Experimentally, NbSi2 (P6422) has a = 4.797, c = 6.592 Å (diffraction) and a density of 5.7 g/cm³ (hexagonal, 298 K). DFT (r2SCAN) predicts that hexagonal NbSi2 has a lattice constant a of 4.794 Å, a lattice constant c of 6.575 Å, a density of 5.676 g/cm³, a mean distance to the nearest neighbour of 2.574 Å, a shortest distance from Si to its first shell of neighbours of 2.556 Å and a longest distance from Si to its first shell of neighbours of 3.336 Å. PBE+D3(BJ) predicts that tetragonal WSe3 (space group P-42_1m) (+0.8% isotropic strain within the (001) plane) has a lattice constant a of 11.89 Å, a lattice constant c of 3.841 Å, a density of 5.143 g/cm³, a mean distance to the nearest neighbour of 2.309 Å, a shortest distance from W to its first shell of neighbours of 2.267 Å and a longest distance from W to its first shell of neighbours of 2.438 Å. DFT (PBEsol) predicts that WC-type CrC (-2% isotropic strain within the (0001) plane) has a lattice constant a of 2.619 Å, a lattice constant c of 2.629 Å, a density of 6.808 g/cm³, a mean distance to the nearest neighbour of 2.003 Å, a shortest distance from Cr to its first shell of neighbours of 2.003 Å and a longest distance from Cr to its first shell of neighbours of 2.003 Å. DFT (PBEsol) gives trigonal Rh3Mo2 (space group P-3m1) a lattice constant a of 2.714 Å, a lattice constant c of 22.49 Å, a density of 11.59 g/cm³, a mean distance to the nearest neighbour of 2.666 Å, a shortest distance from Mo to its first shell of neighbours of 2.644 Å and a longest distance from Mo to its first shell of neighbours of 2.909 Å.